| Crystal | Space group | System | experimental value | Functional | Calculated electronic band gap [eV] |
|---|---|---|---|---|---|
| LaCr2Si2C | P4/mmm | -1% uniaxial strain along [001] | - | hybrid DFT (HSE06) | 0.00 |
| chalcopyrite CuAlSe2 | I-42d | - | band gap = 2.7 eV (chalcopyrite, 298 K) | hybrid DFT (HSE06) | 2.30 |
| Li3Ga | Fm-3m | - | - | HSEsol | 0.00 |
| YVO4 | I4_1/amd | [001], [100] shear strain component = +1.5% | unstrained YVO4 (I41/amd): band gap = 3.8 eV | hybrid DFT (HSE06) | 4.59 |
| Ba2GaTaO6 | Fm-3m | - | - | r²SCAN+D3(BJ)-ATM | 4.48 |
| PtAl6Ge2 | P-62m | - | - | HISS | 0.00 |
| Al3PSb2 | I-4m2 | (001)-plane biaxial strain: -1.5% | - | hybrid DFT (HSE06) | 1.45 |
| CaLa2Ga3 | P4/mmm | - | - | r²SCAN+SOC | 0.00 |
| LiK2BiCl6 | R3 | - | - | DFT (r2SCAN) | 4.26 |
| Pb3SnSe4 | R-3m | - | - | hybrid DFT (HSE06) | 0.31 |
| KLi2As | R-3m | - | - | MS2 | 0.87 |
| Cd2InN | P6_3/mmc | - | - | hybrid DFT (HSE06) | 0.00 |
| ZnCd2HgS4 | P-42m | - | - | WC | 0.62 |
| Ba2Rh2Si3Ge3 | C2 | -2.25% [001] uniaxial strain, lateral dimensions fixed | - | hybrid DFT (HSE06) | 0.00 |
| CdZn3Te2Se2 | Pmm2 | - | - | DFT (PBEsol) | 0.65 |
| CdP2 | I4_122 | - | CdP2 (P43212): band gap = 2.02 eV (single crystal, 293 K) | DFT (PBEsol) | 0.67 |